Simulation summary

BeAu2Br4 (I-42m) was studied in SCAN+rVV10, where its ΔEf equals -0.49 eV/atom.

Within BEEF-vdW, TiCoGe (P63/mmc) is found to have a calculated band gap Eg of 0.00 eV.

Within HSE06, Sc3Sb2 (R-3m) is found to have a volume of 25.7 Å³ per atom.

Within HSE06, Sn2CuIn (P4/mmm) is found to have an electronic density of states near the Fermi level (within about 0.2 eV) of 0.323 states/eV per atom.

ordered Cd0.5Hg0.5Sb2S4 (C2/m) was studied in r²SCAN+D3(BJ), where its reciprocal of the direction-averaged inverse hole effective mass equals 0.630 m0, its highest phonon frequency at q = 0 for the cell used in the calculation equals 348.1 cm-1 and its mixing energy relative to HgSb2S4 and CdSb2S4 in the C2/m structure equals 12.35 meV per atom.

NaLi2O3 (R32) was studied in r²SCAN+D3(BJ)-ATM (remark: doubtful: the cell and its end members may not have kept one structure), where its mixing energy relative to LiO and NaO in the P-6m2 structure equals 114.6 meV per atom.

Within HSE06, Sr2CuO3 (Immm) (-2% biaxial strain in the (010) plane) is found to have a volume of 14.1 Å³ per atom. In the lab, unstrained Sr2CuO3 (Immm) shows a volume of 14.54 Å³/atom (diffraction).

Within HSE06, Mg2CdZn2Te5 (R3m) is found to have a volume of 32.1 Å³ per atom.

SrO2 (Cmcm) (on the lattice of CaO2) was studied in PBEsol+D3, where its softest optical mode frequency at q = 0 (negative if unstable) equals -110.2 cm-1.

Ca2PtPd (Fm-3m) was studied in HSEsol, where its volume equals 20.7 Å³ per atom.

Within HISS, LaAu2AgAl2 (P-3m1) is found to have an electronic density of states near the Fermi level (within about 0.2 eV) of 0.411 states/eV per atom.

NbPt2 (Immm) (+3% uniaxial strain along [010], other dimensions held) was studied in PBEsol, where its calculated band gap Eg equals 0.00 eV.